Computed values

Q: What does LAK give for the Mo-Nb-Al compound MoNbAl6 (space group C2/m, No. 12) (under an applied pressure of 8 GPa)?
A: The density of states within about 0.2 eV of the Fermi level is 0.346 states/eV per atom.

Q: What does PBE give for the Ni-Fe compound NiFe (space group Pm-3m, No. 221)?
A: The density is 8.200 g/cm³, the mean distance to the nearest neighbour is 2.470 Å, the lattice constant a is 2.852 Å and the shortest distance from Ni to another atom is 2.470 Å.
Experiment gives NiFe (tetrataenite, P4/mmm) a density of 8.275 g/cm³ (calculated from cell).

Task: estimate the r²SCAN result for O16Si3Sn9 (space group C222, No. 21) (biaxial ε_∥ = +3%, (001) plane).
Answer: volume 15 Å³/atom

Q: What does PBE give for LaSbO4 (space group Cmc21)?
A: The volume is 14 Å³/atom.

Task: estimate the PBEsol result for InP (space group P63mc) (on the lattice of InAs) (remark: without LO-TO splitting).
Answer: highest zone-center phonon 282 cm-1
Experimentally, unstrained InP (zinc blende, F-43m) has a highest zone-centre phonon of 302 cm⁻¹ (confocal micro-Raman).

Q: What does SevenNet-l3i5 (machine-learned potential) give for a sheet of Mo2S3Se (+0.5% biaxial strain in its plane)?
A: The energy relative to the unstrained cell is 0.658 meV/atom and the mean in-plane stress, positive in tension is 0.711 N/m.

Task: estimate the PET-OMat-S (machine-learned potential) result for the Fe-Ga compound FeGa13 (space group C2/m, No. 12).
Answer: formation energy 0.0 eV/atom

Q: What does r²SCAN give for Cr2NiO3 (chromium nickel oxide) (space group P-3m1, No. 164)?
A: The density of states within about 0.4 eV of the Fermi level is 0.685 states/eV per atom and the largest spin moment on one atom is 2.957 μB.